DFT-r2SCAN gives tetragonal O1 Sn2 Zr2 (P4/mmm) a cell volume per atom of 20 A^3/atom.

DFT-PBEsol predicts that orthorhombic Fe3 Mn1 Pd1 Pt1 (Pmm2) (remark: doubtful; without LO-TO splitting) has an ω_max(Γ) of 251 cm-1.

DFT-PBEsol gives hexagonal Al3 Fe1 Ga3 Hg2 (P-62m) a formation enthalpy of 0.0 eV per atom.

CHGNet 0.3.0 (machine-learned potential) predicts that Au2InGa2 (P63/mmc) (+3% uniaxial strain along [0001]) has a cell volume per atom of 21 A^3/atom.

DFT-HSE06 predicts that MgNb2O5 (Cmcm) has a D_calc of 4.879 g/cc, an average nearest-neighbour interatomic distance of 1.959 Å, a cell length a of 3.714 Å, a unit-cell edge length b of 10.88 Å, a length of lattice vector c of 9.778 Å and an average Nb-site bond length (6 nearest neighbors) of 2.122 Å.

DFT-PBEsol predicts that tetragonal Cu6 Mn1 Ta1 (P4/mmm) has a D_calc of 10.17 g/cc, an average nearest-neighbour interatomic distance of 2.507 Å, a cell length a of 6.137 Å, a length of lattice vector c of 2.675 Å and an average Cu-site bond length (12 nearest neighbors) of 2.642 Å.

In experiments on SnNb2O6 (C2/c), the band gap is 2.3 eV. HSE12 predicts that foordite (SnNb2O6) has a theoretical band gap Eg of 2.8 eV.

PBEsol+DMFT predicts that W2MoVTe8 (P3m1) (-0.75% biaxial strain in the (0001) plane) has a highest long-lived on-site d-electron moment in the paramagnetic (PM) phase of 0.768 μB, a largest instantaneous d-electron local moment of 2.010 μB and a ratio of the quasiparticle effective mass to the band mass of 1.724.

DFT-r2SCAN gives orthorhombic Co1 Cu1 Ni1 Ti1 (Pmmm) a cell volume per atom of 12 A^3/atom.

r²SCAN+D3(BJ)+SOC predicts that trigonal S8 Ti1 V1 Zr2 (P-3m1) (at 2 GPa) has a max. atomic spin moment ms of 1.303 μB and a largest absolute orbital contribution to an atom's magnetic moment of 0.016 μB.

DFT-HSE06 gives monoclinic O4 Pt1 Ti1 (P2/m) (remark: doubtful: it includes the strain energy of another functional's geometry) a formation enthalpy of -1.9 eV per atom.

PET-OMat-S (machine-learned potential) predicts that tetragonal Au1 Cr1 P1 Pt4 (P4/mmm) has a formation enthalpy of -0.3 eV per atom.

DFT-r2SCAN gives trigonal C4 Hf1 Si2 Zr1 (P3m1) (remark: doubtful) an average electron effective mass of 0.67 mₑ.

DFT-PBEsol gives hexagonal Cs1 S2 Sc1 (P6_3/mmc) (at 1 GPa) a theoretical band gap Eg of 1.5 eV.

Measurements on KNbO3 (P4mm) find a volume of 12.98 Å³/atom (diffraction). SCAN predicts that cubic perovskite KNbO3 has a cell volume per atom of 13 A^3/atom.

HSE06+D3 predicts that rhombohedral B4 C1 Cl6 O1 (R3m) has a theoretical band gap Eg of 5.4 eV.